First-principles data

DFT (PBE) run on (010)-oriented orthorhombic CoWP surface (space group Pnma), thickness t = 5.6 Å finished: mean nearest-neighbour (NN) spacing = 2.278 Å, extent of the slab's atomic coordinates along the surface normal = 4.205 Å, shortest nearest-neighbor distance = 2.189 Å
DFT-LDA run on (11-20)-oriented hexagonal Y2O3 surface (space group P-3m1), thickness t = 3.6 Å finished: VBM depth below vacuum = 4.8 eV
DFT (PBEsol) run on EuCd2As2 (space group P-3m1) (remark: doubtful) finished: density of states within about 0.2 eV of the Fermi energy = 0.239 states/eV per atom, spin polarisation of the electronic states near the Fermi level = 85.03 %
PBE0@PBE run on (11-20)-oriented trigonal ordered Mg0.5Cd0.5Te surface (space group P3m1), thickness t = 6.9 Å finished: calculated E_gap = 3.6 eV
DFT (PBEsol) run on wurtzite ZnS (space group P63mc), (10-10) surface, 9.8 Å film finished: calculated E_gap = 2.3 eV [lab value: bulk ZnS (2H, P63mc): band gap = 3.91 eV (2 K, gap at Gamma)]
PBE+D3(BJ) run on orthorhombic ordered Zn0.5Cd0.5S0.5Se0.5 (space group I2_12_12_1) (remark: doubtful: it includes the strain energy of another functional's geometry) finished: enthalpy of mixing ΔH_mix from the P-4m2 end members Cd2SSe and Zn2SSe = 3.353 meV per atom
DFT (PBE) run on monoclinic ordered Hf0.25Zr0.5Ti0.25Si (space group Pm), W on the Zr site (site 1 of 2), 1 in every 8 substituted finished: density of states within about 0.4 eV of the Fermi energy = 0.377 states/eV per atom
r2SCAN meta-GGA run on (11-20)-oriented rhombohedral In4NPAs2 surface (space group R3m), thickness t = 6.1 Å finished: VBM depth below vacuum = 5.2 eV
DFT (PBE) run on MgTiAgTl, (110) thin film, film thickness ~10 Å finished: WF = 4.1 eV
rVV10 run on monoclinic ordered GeS0.5Se0.25Te0.25 (space group Pm) finished: average volume per atom = 25 Å3/atom
DFT (PBE) run on (100)-oriented monoclinic ordered Hf0.5Ti0.5GeSi surface (space group C2), thickness t = 6.6 Å finished: density of states within about 0.2 eV of the Fermi energy = 0.596 states/eV per atom
PBE+D3(BJ) run on hexagonal TiSSe (space group P-6m2) finished: density of states within about 0.4 eV of the Fermi energy = 0.448 states/eV per atom
rSCAN run on Ta2W2C3N (space group Fmm2) (remark: doubtful: it includes the strain energy of another functional's geometry) finished: heat of formation = -0.5 eV/atom
HSE06 hybrid DFT run on YPtSb (space group F-43m), (110) surface, 11.5 Å film (remark: doubtful: the step to a band edge, which was taken from another method's bands, may not hold here) finished: calculated E_gap = 0.0 eV [lab value: bulk YPtSb (F-43m): band gap = 0.16 eV (high-temperature resistivity)]
DFT (PBEsol) run on zircon-type BNbO4, neutral Nb vacancy defect, periodic cell with 36 atoms finished: total magnetization of the cell = 5 Bohr magnetons, largest on-site spin moment = 0.441 Bohr magnetons
DFT-LDA run on orthorhombic ordered W0.5Mo0.5Se2 (space group Pmmn), 2D form, number of layers: 1 finished: electron affinity = 4.0 eV
DFT (PBE) run on (11-20)-oriented trigonal Mg2PCl surface (space group P3m1), thickness t = 5.9 Å finished: mean nearest-neighbour (NN) spacing = 2.481 Å, extent of the slab's atomic coordinates along the surface normal = 4.916 Å, shortest nearest-neighbor distance = 2.447 Å
MACE-MPA-0 (machine-learned potential) run on trigonal ordered Mg0.5Cd0.5S (space group P3m1) finished: average volume per atom = 25 Å3/atom
DFT (PBE) run on orthorhombic ordered Zr0.5Ti0.5H (space group Pmmm), W on the Ti site, 1 in every 8 substituted finished: density of states within about 0.4 eV of the Fermi energy = 0.582 states/eV per atom
MACE-MPA-0 (machine-learned potential) run on hexagonal ordered Sc2In0.5Ga0.5 (space group P-6m2) (remark: without LO-TO splitting) finished: highest optical phonon frequency at Γ = 236 cm-1
DFT-LDA run on (11-20)-oriented rhombohedral CoNiSi4 surface (space group R-3m), thickness t = 3.8 Å (remark: doubtful) finished: density of states within about 0.2 eV of the Fermi energy = 0.509 states/eV per atom
DFT (PBE) run on rhombohedral KBiS2 (space group R-3m) finished: calculated E_gap = 1.5 eV [lab value: band gap = 1.55 eV (powder, diffuse reflectance)]
SevenNet-l3i5 (machine-learned potential) run on TaNbN2 (space group Imm2), neutral N vacancy, 32-atom cell, from the pure elements finished: E_form = 3.7 eV
optB86b-vdW run on orthorhombic Au4In7Bi (space group Amm2) finished: density of states within about 0.4 eV of the Fermi energy = 0.354 states/eV per atom
r2SCAN meta-GGA run on (100)-oriented tetragonal FeCoNi surface (space group I4mm), thickness t = 4.9 Å finished: density of states within about 0.2 eV of the Fermi energy = 0.923 states/eV per atom, spin polarisation of the electronic states near the Fermi level = -64.94 %, largest on-site spin moment = 3.056 Bohr magnetons
PET-OMAD-S (machine-learned potential) run on RhAuPb4 (space group I422) finished: average volume per atom = 23 Å3/atom
PBE0@PBE run on rhombohedral CdCl2 (space group R-3m), 2D form, number of layers: 1 finished: calculated E_gap = 6.0 eV [lab value: bulk CdCl2 (R-3m): band gap = 6.4 eV (single crystal, near-normal-incidence reflectance)]
DFT (PBEsol) run on ZrFe6Si6 (space group P6/mmm) (remark: not the ground state) finished: density of states within about 0.4 eV of the Fermi energy = 0.859 states/eV per atom, spin polarisation of the electronic states near the Fermi level = -44.19 %, largest on-site spin moment = 1.202 Bohr magnetons
r2SCAN+rVV10 run on monoclinic SnSSe (space group P2_1/m), 2D form, thickness of 2 layers finished: VBM depth below vacuum = 6.4 eV
DFT (PBEsol) run on orthorhombic Pt2AgZn (space group Pmmm), neutral Zn-on-Pt antisite defect, biaxially strained by +1% in the (100) plane (tetragonal {100}), cell of 32 atoms, relative to the elemental phases finished: E_form = -0.5 eV
DFT (PBE) run on KIn4 (space group I4/mmm), (100) surface, 7.4 Å film finished: mean nearest-neighbour (NN) spacing = 3.173 Å, extent of the slab's atomic coordinates along the surface normal = 5.412 Å, shortest nearest-neighbor distance = 2.960 Å
DFT-LDA run on rhombohedral KBe2BO3F2 (space group R32) finished: calculated largest spacing between adjacent energy levels near the Fermi level = 5.927 eV, calculated energy gap between occupied and unoccupied states = 5.927 eV [lab value: optical gap = 9.7 eV (7 K, lowest)]